DFT results

Within PBE, RbKCl2 (space group P4/mmm) (-0.8% uniaxial strain along [001]) is found to have a lowest ω_opt(Γ) (< 0 if imaginary) of 28.90 cm^-1, a relative permittivity ε_r (electronic contribution, averaged over directions) of 2.579, an orientationally averaged refractive index in the long-wavelength limit of 1.606 and a birefringence Δn (n_e − n_o) of 0.000.
ordered Sn0.375Si0.625 (space group Cmm2, No. 35) was studied in PET-OMat-S (machine-learned potential), where its lowest ω_opt(Γ) (< 0 if imaginary) equals 55.33 cm^-1.
Experimentally, unstrained Si3N4 (P63/m) has an electronic permittivity of 4. Within PBEsol, beta-trisilicon tetranitride (space group P6_3/m, No. 176) ((0001) in-plane biaxial strain of +0.8%) is found to have a lowest ω_opt(Γ) (< 0 if imaginary) of 179.3 cm^-1 and a relative permittivity ε_r (electronic contribution, averaged over directions) of 4.326.
Within MACE-MPA-0 (machine-learned potential), Ba2Si3 (space group Imm2) is found to have a lowest ω_opt(Γ) (< 0 if imaginary) of 59.06 cm^-1.
Within PET-MAD-S 1.6 (machine-learned potential), Pb3GeSi2N8 (space group Pm, No. 6) is found to have a lowest ω_opt(Γ) (< 0 if imaginary) of -212.9 cm^-1.
Within PBE+D3(BJ), ordered AlAs0.4Sb0.6 (space group I-4m2, No. 119) is found to have a lowest ω_opt(Γ) (< 0 if imaginary) of 54.17 cm^-1.
4H-copper (space group P6_3/mmc, No. 194) was studied in GFN1-xTB (tight binding), where its lowest ω_opt(Γ) (< 0 if imaginary) equals 48.41 cm^-1.
Within PBE, HgZnSeTe (space group R3m) is found to have a lowest ω_opt(Γ) (< 0 if imaginary) of 31.02 cm^-1.
the lanthanum antimonide La5Sb3 (space group P6_3/mcm, No. 193) was studied in PBE, where its lowest ω_opt(Γ) (< 0 if imaginary) equals 49.30 cm^-1.
CuAu-I ordered InGaAs2 (space group P-4m2) (+2% uniaxial strain along [110]) was studied in PET-OMat-S (machine-learned potential), where its lowest ω_opt(Γ) (< 0 if imaginary) equals 56.11 cm^-1.
ordered W0.5Mo0.5Te2 (space group P-6m2, No. 187) was studied in rev-vdW-DF2, where its lowest ω_opt(Γ) (< 0 if imaginary) equals 23.46 cm^-1.
gamma′-TaCo3 was studied in EAM (force field), where its lowest ω_opt(Γ) (< 0 if imaginary) equals 157.7 cm^-1.
Within PET-OMat-S (machine-learned potential), the ruthenium cobalt iridium silicide RuCoIr2Si8 (space group P2/m, No. 10) is found to have a lowest ω_opt(Γ) (< 0 if imaginary) of 55.88 cm^-1.
Within PET-OMat-S (machine-learned potential), YLuSc8Ga2N12 (space group C2/m) is found to have a lowest ω_opt(Γ) (< 0 if imaginary) of -150.2 cm^-1.
Within MACE-MPA-0 (machine-learned potential), ordered Ge0.25Si0.75 (space group C2, No. 5) ((001) in-plane biaxial strain of -4.5%) is found to have a lowest ω_opt(Γ) (< 0 if imaginary) of 76.46 cm^-1.
Within MACE-MPA-0 (machine-learned potential), the Pt-Cu-Al compound Pt2CuAl (space group P4/mmm, No. 123) (+2.4% axial strain in the [001] direction) is found to have a lowest ω_opt(Γ) (< 0 if imaginary) of 94.65 cm^-1.
hexagonal diamond elemental silicon (space group P6_3/mmc, No. 194) ((10-10) in-plane biaxial strain of +0.5%) was studied in SCC-DFTB (tight binding), where its lowest ω_opt(Γ) (< 0 if imaginary) equals 126.4 cm^-1.
Within PBEsol, ordered Zr0.5Hf0.5C (space group R-3m, No. 166) is found to have a lowest ω_opt(Γ) (< 0 if imaginary) of 165.5 cm^-1.
Ca2H2ClBr (space group P4mm) (-1% biaxial strain in the (001) plane) was studied in PBE+D3(BJ), where its lowest ω_opt(Γ) (< 0 if imaginary) equals 106.6 cm^-1 and its relative permittivity ε_r (electronic contribution, averaged over directions) equals 3.959.
Within PBEsol, tetragonal strontium magnesium molybdenum oxide is found to have a lowest ω_opt(Γ) (< 0 if imaginary) of 28.11 cm^-1.
MoSiC2 (space group P3m1, No. 156) (+2.4% biaxial strain in (0001), no Poisson relaxation) was studied in PBE, where its lowest ω_opt(Γ) (< 0 if imaginary) equals 163.9 cm^-1.
Within SevenNet-0 (machine-learned potential), ordered Sn0.3Si0.7 (space group Imm2, No. 44) is found to have a lowest ω_opt(Γ) (< 0 if imaginary) of 64.09 cm^-1.
Within PBE, zinc silicon nitride (space group R3m, No. 160) is found to have a lowest ω_opt(Γ) (< 0 if imaginary) of 164.4 cm^-1.
the Ni-Cu-Al compound NiCu2Al (space group F-43m, No. 216) was studied in PBEsol, where its lowest ω_opt(Γ) (< 0 if imaginary) equals 173.8 cm^-1.
ordered Mg0.8Cd0.2Te (space group R3m, No. 160) was studied in MACE-MPA-0 (machine-learned potential), where its lowest ω_opt(Γ) (< 0 if imaginary) equals 21.99 cm^-1.
Within PBEsol, the magnesium tin selenide Mg2SnSe3 (space group Immm, No. 71) (constrained to the Mg2SnS3 lattice) is found to have a lowest ω_opt(Γ) (< 0 if imaginary) of 67.84 cm^-1.
Within PBE, Sr2BiNbO6 (space group P4/mmm) is found to have a lowest ω_opt(Γ) (< 0 if imaginary) of -231.2 cm^-1.
β-tridymite silicon(IV) oxide (+0.8% axial strain in the [0001] direction) was studied in RPBE, where its lowest ω_opt(Γ) (< 0 if imaginary) equals -116.6 cm^-1.
Within PET-OMAD-S (machine-learned potential), Sc7GaN8 (space group P-6m2) is found to have a lowest ω_opt(Γ) (< 0 if imaginary) of 100.1 cm^-1.
the cesium indium hafnium oxide CsInHf2O6 (space group P4/mmm, No. 123) (P = 6 GPa) was studied in MACE-MPA-0 (machine-learned potential), where its lowest ω_opt(Γ) (< 0 if imaginary) equals -119.4 cm^-1.
Within SevenNet-l3i5+D3(BJ) (machine-learned potential), the copper gallium aluminum oxide Cu2GaAlO4 (space group P-3m1, No. 164) is found to have a lowest ω_opt(Γ) (< 0 if imaginary) of 57.97 cm^-1.
Within PET-OMat-S (machine-learned potential), ordered HgS0.5Se0.5 (space group P3m1, No. 156) (ε = +2% along [0001], all other strain components zero) is found to have a lowest ω_opt(Γ) (< 0 if imaginary) of 25.17 cm^-1.